First-principles data

anticotunnite Li2O, -1.5% [001] uniaxial strain / r2SCAN0 / theoretical energy band gap 9.08 eV; vs experiment: unstrained Li2O (Fm-3m): band gap = 8.0 eV (single crystal)
UBi2O6 (P-3m1, #164), (0001) in-plane biaxial strain of +1.5%, no out-of-plane cell relaxation / DSH / theoretical energy band gap 3.44 eV
HfO (P-62m, #189), -2% [11-20] uniaxial strain / HSE12s+SOC / theoretical energy band gap 0.43 eV
FePt2Mn6 (C2/m, #12), using the FePt2Ni6 cell parameters / HSE06 / theoretical energy band gap 0.00 eV
Cd4OS3 (Pmn21, #31), +1.5% [100] uniaxial strain / HSE06 / theoretical energy band gap 1.82 eV
NiBiF5 (C2/c, #15), up-up-down-down spin configuration / HSE06 / theoretical energy band gap 5.40 eV
W2O5 (C2/c, #15), -1% biaxial strain parallel to (001) / r2SCAN / theoretical energy band gap 0.00 eV
C8H8N18O8 (P-1, #2), +1% biaxial strain parallel to (001) / LDA / theoretical energy band gap 1.62 eV
TaMoCo (I4mm) / r2SCAN-L / theoretical energy band gap 0.00 eV
L10 NiPt, [001], [100] shear strain component = +3% / LDA / theoretical energy band gap 0.00 eV; vs experiment: unstrained Pt0.5Ni0.5 (alloy, disordered fcc, Fm-3m): band gap = 0 eV (a metal, no gap)
RuCoNi2Si8 (R-3m), -3% uniaxial strain along [1-100], other dimensions held / HSE06 / theoretical energy band gap 0.00 eV
K2CaPbI6 (Fm-3m, #225) / LDA / theoretical energy band gap 2.71 eV
Kr (P63/mmc, #194), +1% [1-100] uniaxial strain / HSE06+D3 / theoretical energy band gap 8.64 eV; vs experiment: unstrained Kr (Fm-3m): band gap = 11.59 eV
HfNbPtS6 (P3m1, #156), (0001) in-plane biaxial strain of -4.5%, no out-of-plane cell relaxation / r2SCAN+D3(BJ) / theoretical energy band gap 0.00 eV
RbLiMoO4 (P63, #173) / GW (G0W0@HSE06) / theoretical energy band gap 7.33 eV
Sn5S2SeTe2 (R-3m, #166), +1.6% biaxial strain parallel to (0001) / HSE06 / theoretical energy band gap 0.00 eV